Within HISS, BaO2 (Immm) is found to have a cell volume per atom of 18.1 Å3/atom. As measured, BaO2 (I4/mmm) has a volume of 16.52 Å³/atom (diffraction).
Pb3C2Ge (Cm, no. 8) was studied in LDA, where its cell volume per atom equals 20.6 Å3/atom.
Ba2CuAg3O4 (C2/m, no. 12) was studied in HSE06, where its cell volume per atom equals 18.3 Å3/atom.
Ca4Ag3AuAs4 (Imm2, no. 44) was studied in HSE06, where its cell volume per atom equals 22.6 Å3/atom.
zinc-blende InP (F-43m) (-2% biaxial strain in the (110) plane) was studied in GFN1-xTB (tight binding), where its cell volume per atom equals 26.1 Å3/atom. Experimentally, unstrained InP (F-43m) has a volume of 25.27 Å³/atom (diffraction).
Within LDA, Ag2HgGeTe4 (I-4, no. 82) ((001) plane strained biaxially by +1.5%) is found to have a cell volume per atom of 30.6 Å3/atom.
Within r2SCAN+rVV10, Al3InSi2O10 (Pnn2) is found to have a cell volume per atom of 11.5 Å3/atom.
Mg2La2Ag3AuIn2 (C2) was studied in HSE06, where its cell volume per atom equals 24.1 Å3/atom.
SnSiGe2 (Pmm2) (at 4.5 GPa) was studied in SCAN, where its cell volume per atom equals 23.4 Å3/atom.
Within MACE-MPA-0 (machine-learned potential), Rb2AcBiS4 (P2/m) (at 4 GPa) is found to have a cell volume per atom of 28.7 Å3/atom.
ε-cobalt monosilicide was studied in HSE06, where its cell volume per atom equals 10.4 Å3/atom.
EuCa3Zn2 (P4mm, no. 99) was studied in PET-OMat-S (machine-learned potential), where its cell volume per atom equals 30.9 Å3/atom.